DFT results

When RbCuS in No. 194 is calculated with HSE, the θ_D^el is 284.4 K.
When Pb3SnS4 in No. 38 ((001) plane strained biaxially by -0.8%) is calculated with r2SCAN+rVV10, the calculated band gap is 0.8 eV.
We ran GGA-PBEsol on SrZn2 in No. 129 (at the lattice parameters of SrAl2) and found that its DOS within ~0.2 eV of E_F is 0.690 states/eV per atom, its ħω_p (directional average) is 4.478 eV, its basal-plane Drude plasma energy ħω_p is 5.172 eV, its c-axis Drude plasma frequency is 2.579 eV, its ρ × λ (directional average) is 14.20 10⁻¹⁶ Ω m² and its (ρλ)_ab is 10.68 10⁻¹⁶ Ω m².
We ran GGA-PBEsol on CoAg2Cu in No. 123 and found that its formation energy per atom is 0.3 eV/atom.
When 4H-ZnS (+6.75% shear, axes [1-100] and [11-20]) is calculated with r2SCAN+D3(BJ) (remark: without LO-TO splitting), the highest-frequency Γ mode without LO–TO splitting is 347 cm^-1. In the lab, unstrained ZnS (F-43m) shows a highest zone-centre phonon of 277 cm⁻¹ (Raman scattering at room temperature).
When Ba2Zn2OSe2F2 in I4/mmm is calculated with LDA, the atomic volume is 18 Å³/atom.
When CaRu2S5O in Cm is calculated with r²SCAN, the atomic volume is 17 Å³/atom.
When chalcopyrite AgInSe2 in No. 122 is calculated with r2SCANh, the calculated band gap is 0.9 eV. In experiments on AgInSe2 (I-42d), the band gap is 1.2 eV (chalcopyrite, 298 K).
When ordered Ba0.5Sr0.5Cu in No. 123 (at the lattice parameters of BaSrZn2) is calculated with r²SCAN, the (ρλ)_ab is 15.19 10⁻¹⁶ Ω m² and the product of resistivity and electron mean free path along the c direction is 15.54 10⁻¹⁶ Ω m².
We ran r2SCAN+rVV10 on B1 TiC and found that its DOS within ~0.4 eV of E_F is 0.138 states/eV per atom.
We ran MACE-MPA-0 (machine-learned potential) on TiNi2In in No. 225 and found that its atomic volume is 14 Å³/atom.
When LaRh2NiB in No. 123 is calculated with MACE-MPA-0 (machine-learned potential), the bulk elastic modulus is 140 GPa.